{"compound": "Hf3NbO8", "space_group": "I-42m", "method": "AM05", "calculated band gap [eV]": 0.00}
{"compound": "rhombohedral AlLaO3", "space_group": "R-3c", "observed": "band gap = 5.6 eV (perovskite)", "method": "r²SCAN0", "calculated band gap [eV]": 6.67}
{"compound": "BiGa2LaO6", "space_group": "R32", "method": "HSE06@PBE", "calculated band gap [eV]": 3.52}
{"compound": "Ge2SbScTe5", "space_group": "P3m1", "method": "PBE0", "calculated band gap [eV]": 1.26}
{"compound": "Mg2O3Zn", "space_group": "I4/mmm", "system": "applied [001]–[110] shear of +1.5%", "method": "PW91", "calculated band gap [eV]": 2.48}
{"compound": "CO2Ti2", "space_group": "I-4m2", "system": "+3% strain applied along the [100] axis", "method": "HSE", "calculated band gap [eV]": 1.82}
{"compound": "CaCdSn2", "space_group": "P4/mmm", "method": "GGA-PBE", "calculated band gap [eV]": 0.00}
{"compound": "Cu2GaO4Sc", "space_group": "P312", "method": "HSE", "calculated band gap [eV]": 3.08}
{"compound": "InGaAl2O6", "space_group": "R3", "system": "+4.5% uniaxial strain along [1-100], other dimensions held", "method": "HSE06@PBE", "calculated band gap [eV]": 4.13}
{"compound": "CsCl-type CsI", "observed": "band gap = 6.1 eV (CsCl type, mostly low-temperature values)", "method": "AM05", "calculated band gap [eV]": 3.79}
{"compound": "ordered Mg0.25Zn0.75Te", "space_group": "Amm2", "system": "+1.5% biaxial (001) strain at constant perpendicular cell length", "observed": "unstrained Mg0.25Zn0.75Te (alloy, F-43m): band gap = 2.4 eV (UV-vis-NIR transmittance)", "method": "mBJ", "calculated band gap [eV]": 2.26}
{"compound": "LaYSc2O6", "space_group": "Cm", "system": "+2.25% uniaxial strain along [100]", "method": "HSE", "calculated band gap [eV]": 4.89}
{"compound": "AlGaNP", "space_group": "Pmc21", "system": "(001) biaxial strain, ε = -0.75%", "method": "r²SCAN", "calculated band gap [eV]": 0.55}
{"compound": "PdSe4Zr", "space_group": "P2/m", "system": "-2.4% strain applied along the [001] axis", "method": "LDA", "calculated band gap [eV]": 0.00}
{"compound": "half-Heusler PdSnZr", "system": "(111) biaxial strain, ε = +1.5%", "method": "GW (G0W0 from PBE)", "calculated band gap [eV]": 0.54}
{"compound": "ordered Ga0.25Al0.75N", "space_group": "P3m1", "system": "+0.8% strain applied along the [0001] axis", "observed": "Ga0.25Al0.75N (alloy, wurtzite, P63mc): band gap = 5.25 eV (film, 300 K, deep-UV photoluminescence)", "method": "LDA", "calculated band gap [eV]": 3.45}